We ran PBE+D3(BJ) on trigonal S [P3_221] (remark: doubtful) and found that its lattice parameter along the a axis is 4.281 Å.
When rhombohedral Hf3N7Ti4 [R-3m] (at 8 GPa) is calculated with DFT (PBE), the lattice parameter along the a axis is 3.073 Å, the c is 52.51 Å, the ρ is 9.572 g/cc, the mean NN distance is 2.163 Å, the shortest Hf nearest-neighbour distance is 2.205 Å and the d_max from Hf to its first coordination shell is 2.226 Å.
We ran DFT (PBE) on tetragonal Cu2NiZn [P4/mmm] (under uniaxial strain of -0.8% in the [110] direction) and found that its lattice parameter along the a axis is 3.591 Å, its c is 3.728 Å, its ρ is 8.677 g/cc, its mean NN distance is 2.530 Å, its shortest Cu nearest-neighbour distance is 2.530 Å and its d_max from Cu to its first coordination shell is 2.588 Å. Experimentally, unstrained Cu2NiZn (P4/mmm) has a = 3.635, c = 3.635 Å (diffraction).
We ran DFT (PBEsol) on L12 Pt3Y and found that its lattice parameter along the a axis is 4.063 Å, its ρ is 16.69 g/cc and its mean NN distance is 2.873 Å. In the lab, it shows a = 4.075 Å (ordered Cu3Au type).
When O2Ti-II [Pbcn] is calculated with DFT (PBE), the lattice parameter along the a axis is 4.583 Å, the lattice parameter b is 5.575 Å, the c is 4.931 Å, the ρ is 4.211 g/cc, the mean NN distance is 1.880 Å and the shortest Ti nearest-neighbour distance is 1.880 Å. In experiments on it, a = 4.531, b = 5.501, c = 4.906 Å (powder, on the paper's own axes) and the density is 4350 kg/m³ (α-PbO2 type, theoretical density from unit cell).
When 3C-SiC [F-43m] is calculated with DFT-LDA, the lattice parameter along the a axis is 4.340 Å, the ρ is 3.258 g/cc and the mean NN distance is 1.879 Å. In the lab, it shows a = 4.36 Å (3C, 298 K) and a density of 3.19 g/cm³ (β, polycrystal, CVD, 99.4% dense, 0.05 um grains).
When monoclinic HfO4Zr [P2_1/m] (biaxially strained by -1.2% in the (010) plane) is calculated with DFT (PBE), the lattice parameter along the a axis is 5.184 Å, the lattice parameter b is 3.643 Å, the c is 7.129 Å, the ρ is 8.231 g/cc, the mean NN distance is 2.074 Å and the shortest Hf nearest-neighbour distance is 2.072 Å.
We ran DFT (PBEsol) on trigonal Co2Ni2PdPt [P3m1] (under uniaxial strain of +1.6% in the [0001] direction) and found that its lattice parameter along the a axis is 2.597 Å, its c is 12.62 Å, its ρ is 12.09 g/cc, its mean NN distance is 2.487 Å, its shortest Pt nearest-neighbour distance is 2.597 Å and its d_max from Pt to its first coordination shell is 2.679 Å.
We ran PBE+D3(BJ) on tetragonal AlPS4 [P-42c] (biaxially strained by +2.4% in the (001) plane) and found that its lattice parameter along the a axis is 5.821 Å, its ρ is 2.178 g/cc, its mean NN distance is 2.108 Å, its shortest P nearest-neighbour distance is 2.074 Å and its d_max from P to its first coordination shell is 2.074 Å.
We ran DFT (PBEsol) on PtMn [P4/mmm] (+0.5% biaxial strain in the (110) plane) (remark: not the ground state) and found that its lattice parameter along the a axis is 2.864 Å, its c is 3.538 Å, its ρ is 14.30 g/cc, its mean NN distance is 2.681 Å, its shortest Mn nearest-neighbour distance is 2.681 Å and its d_max from Mn to its first coordination shell is 2.864 Å. In the lab, unstrained PtMn (P4/mmm) shows a = 2.83, c = 3.66 Å (diffraction).
When rhombohedral FeNi [R-3m] (under uniaxial strain of -1% in the [0001] direction) is calculated with DFT (PBEsol), the lattice parameter along the a axis is 2.478 Å, the c is 12.09 Å, the ρ is 8.880 g/cc, the mean NN distance is 2.471 Å, the shortest Fe nearest-neighbour distance is 2.471 Å and the d_max from Fe to its first coordination shell is 2.478 Å. Measurements on unstrained FeNi (tetrataenite, P4/mmm) find a density of 8.28 g/cm³.
We ran DFT (PBE) on rhombohedral As2IrMg [R3m] and found that its lattice parameter along the a axis is 4.065 Å, its c is 20.09 Å, its ρ is 6.350 g/cc and its mean NN distance is 2.425 Å.
We ran PBE+D3(BJ) on hexagonal S4Se4VW3 [P-6m2] and found that its lattice parameter along the a axis is 3.216 Å, its c is 24.53 Å, its ρ is 7.910 g/cc and its mean NN distance is 2.457 Å.
When InAlPAs [R3m] (-0.5% biaxial strain in the (0001) plane) is calculated with DFT (PBEsol), the lattice parameter along the a axis is 4.054 Å, the c is 20.16 Å, the ρ is 4.301 g/cc, the mean NN distance is 2.468 Å, the shortest As nearest-neighbour distance is 2.444 Å and the d_max from As to its first coordination shell is 2.562 Å.
When CuPt-ordered AlAs2Ga is calculated with DFT (PBE), the lattice parameter along the a axis is 4.060 Å, the c is 19.88 Å, the ρ is 4.328 g/cc and the mean NN distance is 2.484 Å.
When tetragonal Al3EuGa [I-4m2] (biaxially strained by -1% in the (001) plane) is calculated with DFT (PBEsol), the lattice parameter along the a axis is 4.269 Å, the c is 11.01 Å, the ρ is 5.010 g/cc, the mean NN distance is 2.701 Å, the shortest Al nearest-neighbour distance is 2.511 Å and the d_max from Al to its first coordination shell is 2.607 Å.
When trigonal Ge2SbTe5Y [P3m1] (biaxially strained by +0.75% in the (0001) plane) is calculated with rev-vdW-DF2, the lattice parameter along the a axis is 4.308 Å, the c is 17.12 Å, the ρ is 6.000 g/cc, the mean NN distance is 2.988 Å, the shortest Sb nearest-neighbour distance is 2.996 Å and the d_max from Sb to its first coordination shell is 3.273 Å.
When tetragonal AlGaN5Sc3 [I4mm] is calculated with DFT (r2SCAN), the lattice parameter along the a axis is 3.111 Å, the c is 21.84 Å, the ρ is 4.740 g/cc, the mean NN distance is 2.127 Å, the shortest Al nearest-neighbour distance is 2.078 Å and the d_max from Al to its first coordination shell is 2.200 Å.
When orthorhombic Au2B2Eu [Fddd] is calculated with PBE+U, the lattice parameter along the a axis is 5.783 Å, the lattice parameter b is 10.34 Å and the c is 11.40 Å.
We ran DFT (PBE) on hexagonal N2TaV [P-6] and found that its lattice parameter along the a axis is 5.093 Å, its c is 5.595 Å, its ρ is 10.30 g/cc, its mean NN distance is 2.047 Å, its shortest N nearest-neighbour distance is 2.023 Å and its d_max from N to its first coordination shell is 2.127 Å.
When rhombohedral Mg2O6SiTi [R3] (at 9 GPa) is calculated with DFT (PBE), the lattice parameter along the a axis is 4.899 Å, the c is 13.41 Å, the ρ is 3.942 g/cc, the mean NN distance is 1.848 Å, the shortest Ti nearest-neighbour distance is 1.880 Å and the d_max from Ti to its first coordination shell is 2.052 Å.
When orthorhombic O5Ta2 [Pmmn] (biaxially strained by -0.5% in the (001) plane) is calculated with DFT (PBE), the lattice parameter along the a axis is 3.851 Å, the lattice parameter b is 13.06 Å, the c is 3.908 Å, the ρ is 7.465 g/cc, the mean NN distance is 1.917 Å and the shortest O nearest-neighbour distance is 1.880 Å. In experiments on unstrained O5Ta2 (phase not stated), the density is 8.2 g/cm³ (printed as specific gravity).
We ran DFT (PBE) on tetragonal AsHSr2 [P4/mmm] (biaxially strained by -1% in the (001) plane) and found that its lattice parameter along the a axis is 5.045 Å, its c is 4.124 Å, its ρ is 3.974 g/cc, its mean NN distance is 2.706 Å, its shortest As nearest-neighbour distance is 3.258 Å and its d_max from As to its first coordination shell is 3.258 Å.
When monoclinic Al7BaCaGa [P2] (biaxially strained by +1% in the (010) plane) is calculated with DFT (PBE), the lattice parameter along the a axis is 6.388 Å, the lattice parameter b is 6.294 Å, the c is 6.493 Å, the ρ is 3.174 g/cc, the mean NN distance is 2.821 Å and the shortest Ca nearest-neighbour distance is 3.406 Å.
We ran DFT (PBE) on orthorhombic F3N3Pb2Zr2 [Pmmm] (at 5 GPa) and found that its lattice parameter along the a axis is 4.066 Å, its lattice parameter b is 4.209 Å, its c is 8.662 Å, its ρ is 7.795 g/cc, its mean NN distance is 2.255 Å and its shortest F nearest-neighbour distance is 2.094 Å.
We ran PBE+D3(BJ) on hexagonal MoS4V [P-6m2] (under uniaxial strain of +2% in the [1-100] direction) and found that its lattice parameter along the a axis is 3.187 Å, its c is 11.79 Å, its ρ is 4.462 g/cc, its mean NN distance is 2.370 Å, its shortest V nearest-neighbour distance is 2.343 Å and its d_max from V to its first coordination shell is 2.359 Å.
We ran DFT (PBEsol) on orthorhombic AlAsBiP [Pmm2] (at 0.5 GPa) and found that its lattice parameter along the a axis is 4.029 Å, its lattice parameter b is 4.255 Å, its c is 6.270 Å, its ρ is 5.280 g/cc, its mean NN distance is 2.491 Å and its shortest P nearest-neighbour distance is 2.364 Å.
We ran DFT (PBE) on orthorhombic MoO4Sn [Cmmm] (biaxially strained by +1.5% in the (001) plane) and found that its lattice parameter along the a axis is 6.838 Å, its lattice parameter b is 6.858 Å, its c is 3.191 Å, its ρ is 6.185 g/cc, its mean NN distance is 2.059 Å and its shortest Sn nearest-neighbour distance is 2.100 Å.
We ran DFT (PBEsol) on hexagonal La2O2S [P-3m1] (+2.4% biaxial strain in the (11-20) plane) and found that its lattice parameter along the a axis is 4.068 Å, its c is 7.037 Å, its ρ is 5.758 g/cc, its mean NN distance is 2.526 Å, its shortest S nearest-neighbour distance is 3.032 Å and its d_max from S to its first coordination shell is 3.094 Å. In the lab, unstrained La2O2S (P-3m1) shows a density of 5730 kg/m³. In the lab, unstrained La2O2S (hexagonal, P-3m1) shows a = 4.052, c = 6.946 Å (powder, XRD Rietveld refinement).
We ran DFT (PBE) on Sn2GeSeTe2 [P-3m1] and found that its lattice parameter along the a axis is 4.356 Å, its c is 10.67 Å, its ρ is 6.102 g/cc, its mean NN distance is 3.033 Å, its shortest Te nearest-neighbour distance is 3.026 Å and its d_max from Te to its first coordination shell is 3.179 Å.
We ran DFT (r2SCAN) on Ca2AlBiO6 [Fm-3m] (at 6 GPa) and found that its lattice parameter along the a axis is 7.749 Å, its ρ is 5.883 g/cc and its mean NN distance is 2.047 Å.
We ran DFT (PBEsol) on rhombohedral Al8C4OS3 [R3m] (biaxially strained by +0.5% in the (0001) plane) and found that its lattice parameter along the a axis is 6.795 Å, its c is 17.98 Å, its ρ is 2.606 g/cc, its mean NN distance is 1.997 Å, its shortest Al nearest-neighbour distance is 1.882 Å and its d_max from Al to its first coordination shell is 2.003 Å.